Simulation summary

Formula & Symmetry & System & Theory & Remark & Result & experiment \\
\hline
Bi2RuFeO6 & R3 & -3.6% biaxial strain in the (0001) plane, other dimensions held & DFT (PBEsol) & - & density of electronic states g(E) within roughly 0.2 eV on either side of the Fermi level 0.662 states/eV per atom; spin polarization near the Fermi level 11.11 %; maximum local spin moment 3.360 μB; E(ε) − E(0) 45.36 meV per atom; direction-averaged in-plane stress σ$_{ip}$ (positive for tension) -17.27 GPa & - \\
KBiCl4 & - & sheet, on the lattice of AgBiCl4 & HSE06@PBE & - & calculated minimum direct band gap 3.998 eV & - \\
γ-TiCu & P4/nmm & at 8 GPa & DFT (PBEsol) & - & cell volume per atom 13 Å3/atom & TiCu (P4/nmm) at ambient pressure: volume = 14.22 Å³/atom (diffraction) \\
Al$_{2}$InYO$_{6}$ & No. 164 & - & hybrid DFT (HSE06) & - & calculated minimum direct band gap 4.638 eV & - \\
TiSiC2 & P3m1 & -1.5% biaxial strain in the (0001) plane & DFT (PBEsol) & without LO-TO splitting & top zone-centre optical mode 819 cm^-1 & - \\
Rh2O3(II)-type indium oxide & - & - & SevenNet-l3i5+D3(BJ) (machine-learned potential) & - & relative energy vs. the Ia-3 polymorph 31.26 meV per atom & - \\
Pb2MgSe2Te & P-3m1 & +2.4% uniaxial strain along [0001], other dimensions held & DFT (PBE) & - & calculated minimum direct band gap 0.887 eV & - \\
HfZrCl8 & P2 & +1.5% biaxial strain in the (001) plane & r2SCAN+D3(BJ) & - & cell volume per atom 28 Å3/atom & - \\
Zn$_{4}$SSe$_{2}$Te & No. 12 & - & PET-OMAD-S (machine-learned potential) & - & incompressibility 68 GPa & - \\
Al$_{7}$SrBaGe & No. 99 & - & rSCAN & - & density of electronic states g(E) within roughly 0.2 eV on either side of the Fermi level 0.297 states/eV per atom & - \\
Hf$_{2}$GeNbO$_{8}$ & No. 25 & - & DFT (PBEsol) & doubtful & density of electronic states g(E) within roughly 0.4 eV on either side of the Fermi level 0.201 states/eV per atom & - \\
Al$_{2}$InSc$_{3}$N$_{6}$ & No. 8 & under biaxial strain of -0.75% in the (001) plane & DFT (PBE) & - & electron effective mass 0.49 m₀ & - \\
RuCo8Ni & P3m1 & - & WC & - & calculated band gap E$_{g}$ 0.0 eV & - \\
Cd7SSe3Te3 & Cm & - & DFT (r2SCAN) & - & cell volume per atom 25 Å3/atom & - \\
B2NP & Cm & - & SevenNet-0+D3(BJ) (machine-learned potential) & - & cell volume per atom 9 Å3/atom & - \\
rock-salt tin telluride & - & - & DFT (r2SCAN) & - & incompressibility 44 GPa & bulk modulus = 37.8 GPa (isotropic average of measured elastic constants) \\